According to HSE06, monoclinic Ti₂RuSi₂ (C2/m) has an average DOS within approximately ±0.4 eV of the Fermi level of 0.501 states/eV per atom.

At the r2SCAN level, trigonal ordered In₀.₇₅Al₀.₂₅P (P3m1) shows a computed band gap of 1.53 eV. Measurements on In0.75Al0.25P (alloy, P63mc) find a band gap of 2.05 eV (nanostructure, 300 K, cathodoluminescence).

According to r2SCAN, tetragonal SrCd₂Ga₂ (I4/mmm) has an average DOS within approximately ±0.2 eV of the Fermi level of 0.350 states/eV per atom, a ħω_p (directional average) of 5.627 eV, an intraband plasma frequency ω_p (E ∥ ab) of 5.076 eV, an intraband plasma frequency ω_p (E ∥ c) of 6.593 eV, a ⟨ρλ⟩ (orientational average) of 14.99 10⁻¹⁶ Ω m² and an in-plane ρλ product of 17.82 10⁻¹⁶ Ω m².

According to PBEsol, cinnabar-type CdTe has a mean atomic volume of 30.4 Å3/atom. As measured, CdTe (F-43m) has a volume of 34.01 Å³/atom (diffraction).

At the PBEsol+SOC level, Ti3NbPd2 (P4/mmm) shows an average DOS within approximately ±0.2 eV of the Fermi level of 1.236 states/eV per atom.

At the GAM level, monoclinic CaLuLiS₃ (C2/m) (remark: doubtful: it includes the strain energy of another functional's geometry) shows a formation energy from the elements of -1.55 eV per atom.

According to PBEsol, rhombohedral Ti₃NbC₂ (R3̄m) has an average DOS within approximately ±0.4 eV of the Fermi level of 0.673 states/eV per atom, a G_VRH of 53.67 GPa, a VRH Young's modulus of 145.1 GPa, a stiffness matrix element C11 of 332.5 GPa, a stiffness matrix element C12 of 103.5 GPa and a stiffness matrix element C13 of 87.81 GPa.

According to PET-MAD-S 1.6+D3(BJ) (machine-learned potential), rhombohedral Na₂PtBr₆ (R3̄) has an incompressibility of 19 GPa.

At the rVV10 level, rhombohedral LaH₂Br (R3̄m) (at p = 3 GPa) (remark: without LO-TO splitting) shows an ω_max(Γ) of 1138 cm⁻¹.

At the LDA level, tetragonal RuRh₂Pt (I4/mmm) shows an average DOS within approximately ±0.2 eV of the Fermi level of 1.134 states/eV per atom and an average v_F of 4.631 10⁵ m/s.

At the r2SCAN level, rhombohedral Cd₄PbS₅ (R3m) (in the Cd₄HgS₅ lattice) shows a computed band gap of 1.62 eV.

According to PET-MAD-S 1.6 (machine-learned potential), tetragonal SrAlGaGe₂ (I4̄m2) (remark: doubtful: it relaxed to a cell whose proportions differ from the given one's by over 8%) has a stiffness matrix element C44 of 5.08 GPa, a polycrystalline Poisson's ratio ν (Hill average) of 0.388, a longitudinal wave velocity of the polycrystalline aggregate of 3.597 km/s, a speed of sound (shear waves, polycrystal) of 1.538 km/s and an elastic Debye temperature θ_D of 183.9 K.